| crystal | symmetry | case | functional | remark | result | experiment |
|---|---|---|---|---|---|---|
| half-Heusler DyNiSb | - | - | HSE | - | max. atomic spin moment ms 5.029 Bohr magnetons | - |
| chromium diselenide (CrSe2) | - | isolated sheet, at the lattice parameters of VSe2 | GGA-PBE | - | magnetic moment per atom 0.75 μB per atom | - |
| Ni2Ti2N3F3 | R3 | biaxially strained by +2% in the (0001) plane | GGA-PBE | - | calculated energy band gap 0.30 eV | - |
| CdI2-type vanadium ditelluride | - | uniaxial strain ε = +3% along [0001] | PBE+rVV10L | - | magnetic moment per atom 0.23 μB per atom | - |
| YScAlN3 | P3m1 | - | r²SCAN | - | hole effective mass mh* harmonically averaged over directions 0.437 m₀ | - |
| LiCdP | F-43m | at the lattice parameters of LiZnP | PBE+D3 | - | effective mass of electrons 0.30 m₀ | - |
| NiZnSb | F-43m | - | PET-OMat-S (machine-learned potential) | - | ΔEf -0.23 eV/atom | - |
| ScInN2 | P4/mmm | uniaxial strain ε = -0.5% along [110] | LDA | - | energy difference ΔE with respect to the unstrained lattice 0.267 meV atom⁻¹; σ (uniaxial, tension positive) -1.475 GPa | - |
| Ge4ScBi3Te10 | Pm | +1.5% biaxial strain in the (001) plane, other dimensions held | r²SCANh | doubtful: the step to a band edge, which was taken from another method's bands, may not hold here | calculated lowest direct band-gap energy E_dir 1.097 eV | - |
| Sc2GaN3 | P-3m1 | at 3 GPa | SevenNet-l3i5 (machine-learned potential) | - | volume per atom 10.8 Å^3/atom | - |
| PbHgO2 | Pmma | - | PBE+D3 | - | mean density of states in a window of roughly ±0.2 eV centred on EF 0.228 states/eV per atom | - |
| wurtzite manganese mononitride | - | - | AM05 | - | mean density of states in a window of roughly ±0.2 eV centred on EF 0.818 states/eV per atom; average band velocity magnitude at EF 2.720 10⁵ m/s; degree of spin polarisation around EF -41.01 %; max. atomic spin moment ms 1.240 Bohr magnetons; E − EZB 112.5 meV atom⁻¹ | MnN (theta-MnN, tetragonally distorted NaCl type, I4/mmm): ordered moment 3.3 μB (for Mn, 300 K, neutron powder diffraction) |
| PZT 50/50 (Pb2ZrTiO6) | P4mm | - | PET-OMat-S (machine-learned potential) | - | lowest optical phonon frequency at Γ (imaginary shown as negative) 35.23 cm-1 | - |
| HfNbSi2 | R-3m | - | GGA-PBE | - | mean density of states in a window of roughly ±0.2 eV centred on EF 0.570 states/eV per atom; average band velocity magnitude at EF 4.008 10⁵ m/s | - |
| GeSi9 | I-4m2 | uniaxial strain ε = -0.8% along [100] | GFN1-xTB (tight binding) | - | hole effective mass mh* harmonically averaged over directions 0.286 m₀; energy difference ΔE with respect to the unstrained lattice 0.541 meV atom⁻¹; σ (uniaxial, tension positive) -0.983 GPa | - |
| AgNiPCl | R3m | - | GGA-PBE | doubtful: it includes the strain energy of another functional's geometry | ΔEf -0.16 eV/atom | - |
| Ca3Ga | Fm-3m | - | r²SCAN | - | ΔEf -0.11 eV/atom | - |
| silver tantalate (AgTaO3) | R-3c | uniaxial strain ε = +0.75% along [0001] | GGA-PBEsol | - | hole effective mass mh* harmonically averaged over directions 1.605 m₀; energy difference ΔE with respect to the unstrained lattice 0.304 meV atom⁻¹; σ (uniaxial, tension positive) 1.210 GPa | - |
| ScGaO3 | P63/mmc | biaxially strained by +2% in the (0001) plane | GGA-PBEsol | - | volume per atom 11.2 Å^3/atom | - |
| Mg4OsN4 | P-43m | - | PET-OMat-S (machine-learned potential) | - | lowest optical phonon frequency at Γ (imaginary shown as negative) 120.9 cm-1 | - |
| scandium aluminate (ScAlO3) | I4/mcm | P = 16 GPa | GGA-PBEsol | - | relative volume change -6.474 % | - |
| Cd2Bi2S4IBr | Cm | +3.6% biaxial strain in the (001) plane | HSE06@PBE | - | calculated lowest direct band-gap energy E_dir 2.368 eV | - |
| ZrTiN2 | P4/mmm | - | GGA-PBE | - | mean density of states in a window of roughly ±0.2 eV centred on EF 0.407 states/eV per atom; average band velocity magnitude at EF 7.448 10⁵ m/s | - |
| MgZnSiO4 | I212121 | ε = +1.5% along [010], all other strain components zero | GGA-PBEsol | - | energy difference ΔE with respect to the unstrained lattice 0.672 meV atom⁻¹; σ (uniaxial, tension positive) 1.729 GPa | - |